First-principles data

Compound & Space group & System & experiment & Method & Calculated E_gap [eV] \\
\hline
TaNbN2 & P-6 & +1% uniaxial strain along [0001] & - & DFT-PBE & 0.0 \\
GeSi₃C₃Sn & Pmm2, orthorhombic & -1.5% strain applied along the [100] axis & - & GFN1-xTB (tight binding) & 0.0 \\
KSr2AsBr2 & P-6m2 & - & - & WC & 0.6 \\
niobium pentoxide (Nb₂O₅) & Pmm2, orthorhombic & - & Nb2O5 (phase not stated): band gap 3.49 eV (approximate) & HSE06@PBE & 3.3 \\
WMoSe₄ & Pmma, orthorhombic & +1% (001) biaxial strain & Mo0.5W0.5Se2 (monolayer, P63/mmc): optical gap 1.65 eV (monolayer, 12 K, photoluminescence) & HSE06@PBE & 1.3 \\
indium oxide (In₂O₃) & R3̄, rhombohedral & - & In2O3 (bixbyite): band gap 2.9 eV (direct, dipole-forbidden) & r2SCAN+rVV10 & 1.8 \\
Y₂Ga₂AlInN₆ & P1, triclinic & P1 ordering, 50% unlike pairs & - & HSE06+D3(BJ)-ATM & 3.2 \\
PdHfO₃ & R3̄, rhombohedral & - & - & AM05 & 0.0 \\
SnSiO₄ & I4̄, tetragonal & - & - & PBE0@PBE & 5.7 \\
Mg₃ZnO₄ & P3̄m1, trigonal & P3̄m1 ordering, 50% unlike pairs & - & HSE06@PBE & 4.0 \\
wurtzite aluminum antimonide & - & +0.5% (112̄0) biaxial strain & unstrained AlSb (F-43m): band gap 1.58 eV (indirect) & GW (G₀W₀@PBEsol) & 1.5 \\
HZO (HfZrO₄) & P4̄m2, tetragonal & -1.6% strain applied along the [110] axis & - & HSE06@PBE & 6.3 \\
Li₁₆Nb₂N₈O & R3̄, rhombohedral & +1.5% (112̄0) biaxial strain & - & DFT (LDA) & 3.3 \\
copper chromium disulfide (CuCrS₂) & P3̄m1, trigonal & - & CuCrS2 (R3m): band gap 0.83 eV (nanostructure, UV-vis-NIR absorption) & DFT-HSE06 & 1.2 \\
YNi₄Al & P6̄m2, hexagonal & +2% (101̄0) biaxial strain & - & DFT-PBE & 0.0 \\
MgZnO2 & R3m & +1.2% uniaxial strain along [11-20] & MgZnO2 (alloy, P63mc): band gap 4.5 eV (film) & HSE06@PBE & 3.3 \\
NaLi₂F₃ & P2/m, monoclinic & -0.5% (010) biaxial strain & - & HSE06@PBE & 9.9 \\
FeNiB & Fmmm & -1.5% biaxial strain in the (100) plane, other dimensions held & - & DFT-PBEsol & 0.0 \\
BaCaTi2O6 & Pm & - & - & DFT-PBE & 2.1 \\
CdZnSSe & P3m1, trigonal & shear strain of +3.38% between the [0001] and [112̄0] directions & Cd0.5Zn0.5S0.5Se0.5 (wurtzite, P63mc): band gap 2.43 eV (film, 300 K, optical transmission) & HSE06@PBE & 1.4 \\
AlBN2 & P-6m2 & at 2 GPa & - & rVV10 & 2.2 \\
In₅GaSbAs₅ & Cm, monoclinic & - & - & DFT-PBE & 0.0 \\
W₅Nb & Cmmm, orthorhombic & - & - & PW91 & 0.0 \\
Co4CdB4Pb & Cmmm & - & - & DFT-PBE & 0.0 \\